perovskite F3KMg
functional: GGA-PBE
remark: doubtful
hole effective mass mh* harmonically averaged over directions: 2.646 mₑ

luzonite-type Al0.25Ga0.75As
functional: GGA-PBEsol
cell volume per atom: 22.7 Å3/atom

B2 GaRu (Pm-3m, No. 221), on the lattice of RuAl
functional: r²SCAN
near-Fermi-level density of states (DOS, window half-width ≈ 0.2 eV): 0.829 states/eV per atom
mean Fermi speed: 5.093 10⁵ m/s

antiperovskite Ca3NSb
functional: TASK
conduction-band effective mass: 0.26 mₑ

wurtzite AlN (P63mc, No. 186), at 2 GPa
functional: GGA-PBEsol
cell parameter a: 3.103 Å
cell parameter along the c axis: 4.964 Å
mass density: 3.288 g/cm3
average distance from each atom to its closest neighbor: 1.885 Å
shortest center-to-vertex distance in the N coordination polyhedron: 1.885 Å
distance from nitrogen to the furthest atom in its first coordination sphere: 1.897 Å
expt.: AlN (wurtzite, P63mc) at ambient pressure: a = 3.111, c = 4.978 Å (298 K), density 3.26 g/cm³ (300 K)

B2 CsI
functional: GGA-PBEsol
mass density: 4.723 g/cm3
average distance from each atom to its closest neighbor: 3.900 Å
cell parameter a: 4.504 Å
⟨d⟩ from the I site to its 8 NNs: 3.900 Å
expt.: density 4.51 g/cm³ (CsCl type), a = 4.57 Å (CsCl type, 298 K)

Al3Cu (P4/mmm, No. 123)
functional: GGA-PBEsol
cell parameter a: 2.777 Å
cell parameter along the c axis: 7.611 Å
mass density: 4.089 g/cm3
average distance from each atom to its closest neighbor: 2.637 Å

body-centered cubic W, -1% biaxial strain in the (111) plane
functional: GFN1-xTB (tight binding)
cell volume per atom: 16.9 Å3/atom
expt.: unstrained W (Im-3m): volume 15.85 Å³/atom (diffraction)

ZrAl (P4/mmm)
functional: GGA-PBE
near-Fermi-level density of states (DOS, window half-width ≈ 0.4 eV): 0.736 states/eV per atom

c-BN, at 16 GPa
functional: r2SCAN+D3(BJ)
cell volume per atom: 5.6 Å3/atom
expt.: BN (F-43m) at ambient pressure: volume 5.91 Å³/atom (diffraction)

B33 TiNi (Cmcm)
functional: GGA-PBEsol
λ: 0.233
electronic mean free path at T = 300 K: 7.290 nm

diamond cubic Si, at 6 GPa
functional: GGA-PBE
calculated minimum vertical band gap: 2.581 eV
expt.: Si (Fd-3m) at ambient pressure: smallest direct gap 3.4 eV (300 K)

antifluorite Na2S, at 8 GPa
functional: GGA-PBE
conduction-band effective mass: 0.30 mₑ

zinc blende Si0.5Ge0.5 (F-43m, No. 216), -0.8% biaxial strain in the (001) plane
functional: GGA-PBEsol
mass density: 3.937 g/cm3
average distance from each atom to its closest neighbor: 2.398 Å
shortest center-to-vertex distance in the Si coordination polyhedron: 2.398 Å
distance from silicon to the furthest atom in its first coordination sphere: 2.398 Å
perpendicular strain ε⊥ along the (001) normal: 0.619 %

Ga-I, +1% uniaxial strain along [100], other dimensions held
functional: GGA-PBEsol
remark: doubtful: the k-mesh, or the interpolation on it, may be too coarse
bulk resistivity at room temperature: 13.5 μΩ cm
expt.: unstrained Ga (Cmce): resistivity 13.7 μΩ cm (273 K)

zinc blende AsGa (F-43m, No. 216), +4.5% biaxial strain in the (001) plane
functional: GGA-PBEsol
S-wave velocity of the polycrystalline material: 2.785 km s⁻¹
Debye temperature derived from elastic moduli: 318.9 K
expt.: unstrained AsGa (F-43m): transverse speed of sound 3.35 km/s (300 K); unstrained AsGa (zincblende, F-43m): Debye temperature 344 K (300 K)

wurtzite CdTe (P63mc)
functional: GGA-PBEsol
remark: without LO-TO splitting
highest-frequency Γ mode without LO–TO splitting: 145 cm^-1
expt.: CdTe (F-43m): highest zone-centre phonon 141 cm⁻¹ (Raman scattering)

Co3Li2NaO6 (C2/m, No. 12)
functional: GGA-PBEsol
S-wave velocity of the polycrystalline material: 4.228 km s⁻¹
Debye temperature derived from elastic moduli: 687.2 K

wurtzite ZnS (P63mc), -0.75% biaxial strain in the (0001) plane
functional: Stillinger-Weber (force field)
strain energy per atom: 0.778 meV per atom
average in-plane stress (σxx + σyy)/2 (tensile > 0): -0.880 GPa

B1 LuS, +1.5% biaxial strain in the (001) plane, other dimensions held
functional: GGA-PBEsol
near-Fermi-level density of states (DOS, window half-width ≈ 0.2 eV): 0.419 states/eV per atom
mean Fermi speed: 9.210 10⁵ m/s
direction-averaged Drude plasma frequency: 7.221 eV
unscreened plasma energy in the basal plane: 7.178 eV
bare c-axis plasma frequency ωp,c: 7.307 eV
orientationally averaged ρλ figure of merit: 9.422 10⁻¹⁶ Ω m²

ordered Ti0.5Hf0.5C (P4/mmm, No. 123)
functional: r²SCAN
remark: without LO-TO splitting
highest-frequency Γ mode without LO–TO splitting: 651 cm^-1

EuGe2-type CaSi2 (P-3m1)
functional: GGA-PBEsol
cell parameter a: 3.866 Å
cell parameter along the c axis: 4.833 Å
mass density: 2.555 g/cm3
average distance from each atom to its closest neighbor: 2.588 Å
expt.: a = 3.85, c = 5.2 Å (diffraction); CaSi2 (R-3m): density 2.5 g/cm³ (298 K)

CrB-type BNi, -3.6% biaxial strain in the (100) plane, other dimensions held
functional: revPBE
calculated VBM–CBM gap: 0.00 eV
expt.: unstrained BNi (Cmcm): band gap 0 eV (metallic, no gap)

ZnSe (Fm-3m)
functional: r²SCAN
remark: doubtful
near-Fermi-level density of states (DOS, window half-width ≈ 0.2 eV): 0.179 states/eV per atom

CMoTi (R3m, No. 160)
functional: SevenNet-l3i5 (machine-learned potential)
bulk modulus B0: 190 GPa

rock salt BrNa (Fm-3m, No. 225)
functional: DFT-LDA
bulk modulus B0: 27 GPa
expt.: bulk modulus 19.9 GPa (rocksalt, 293 K)

rock salt FNa
functional: GGA-PBEsol
bulk modulus B0: 50 GPa
expt.: bulk modulus 46.5 GPa (ultrasonic)

C2VZr (R3m, No. 160), on the lattice of ZrSiC2
functional: SCAN
near-Fermi-level density of states (DOS, window half-width ≈ 0.2 eV): 0.524 states/eV per atom
mean Fermi speed: 3.058 10⁵ m/s

BeLiP (P4/nmm, No. 129)
functional: PET-OMAD-S (machine-learned potential)
bulk modulus B0: 59 GPa

B8YZr3 (P6/mmm, No. 191)
functional: GGA-PBE
cell volume per atom: 10.7 Å3/atom

Ca2HN (R-3m, No. 166)
functional: DFT-LDA
enthalpy of formation: -1.07 eV/atom

AlCuTi2 (I4/mmm, No. 139)
functional: r²SCAN
cell parameter a: 3.906 Å
cell parameter along the c axis: 7.861 Å
mass density: 5.157 g/cm3
average distance from each atom to its closest neighbor: 2.762 Å